Computed values

We ran r²SCAN+rVV10 on Sr4InAs3Te in Pbam and found that its volume per atom is 32 Å^3/atom. When AuGaO2 in R-3m is calculated with HSE06+D3, the volume per atom is 12 Å^3/atom. We ran r²SCAN on LaAl4C3N in C2/m and found that its volume per atom is 12 Å^3/atom. When CsAs3O6 in P1 is calculated with HSE, the volume per atom is 26 Å^3/atom. As measured, SrAg4Sb2 (R-3m) has a volume of 23.19 Å³/atom (295 K, diffraction). We ran GGA-PBEsol on SrAg4Sb2 in R-3m and found that its volume per atom is 22 Å^3/atom. When Hf2CuGe3Te in P4/nmm is calculated with r²SCAN+rVV10, the volume per atom is 19 Å^3/atom. We ran r²SCAN on MnFe2Ge3 in Cmmm and found that its volume per atom is 15 Å^3/atom. When SnGe6Si in R3m is calculated with r²SCAN+rVV10, the volume per atom is 24 Å^3/atom. We ran r²SCAN on YNi4B in P6/mmm and found that its volume per atom is 12 Å^3/atom. When Zr6In4C3H2 in P3m1 is calculated with r²SCAN, the volume per atom is 17 Å^3/atom. When BeS in R3m is calculated with HSE06+D3, the volume per atom is 14 Å^3/atom. Measurements on CdP2 (P43212) find a volume of 23.04 Å³/atom (diffraction). When beta-CdP2 in P43212 is calculated with r²SCAN, the volume per atom is 23 Å^3/atom. When Bi2S3 (Pnma) is measured, the volume is 25.36 Å³/atom (diffraction). We ran r²SCAN on Bi2S3 in R-3m and found that its volume per atom is 27 Å^3/atom. Experimentally, GaTe (C2/m) has a volume of 29.94 Å³/atom (diffraction). When β-GaTe is calculated with r²SCAN, the volume per atom is 32 Å^3/atom. We ran HSEsol on Na20Ag4Ge7RuSe28 in P1 and found that its volume per atom is 25 Å^3/atom. When Ni2RuSi3 in Pmm2 is calculated with r²SCAN, the volume per atom is 12 Å^3/atom. We ran r²SCANh on Be2TiN2 in P63/mmc and found that its volume per atom is 7 Å^3/atom. As measured, Cu2Sb (P4/nmm) has a volume of 16.28 Å³/atom (diffraction). When Cu2Sb in P4/nmm is calculated with r²SCAN, the volume per atom is 16 Å^3/atom. When GaSbTe in Pnma is calculated with r²SCAN, the volume per atom is 31 Å^3/atom. When WAl12 in Im-3 is calculated with GGA-PBEsol, the volume per atom is 16 Å^3/atom. When ilmenite-type MgSnO3 in R-3 (no spin) is calculated with HSE, the volume per atom is 11 Å^3/atom. When In27Bi25O in P1 is calculated with r²SCAN+rVV10, the volume per atom is 30 Å^3/atom. When YNiSi2 in Cmcm is calculated with r²SCAN, the volume per atom is 16 Å^3/atom. Measurements on Li2S (Fm-3m) find a volume of 15.62 Å³/atom (diffraction). When Li2S in P42/mnm is calculated with r²SCAN, the volume per atom is 18 Å^3/atom.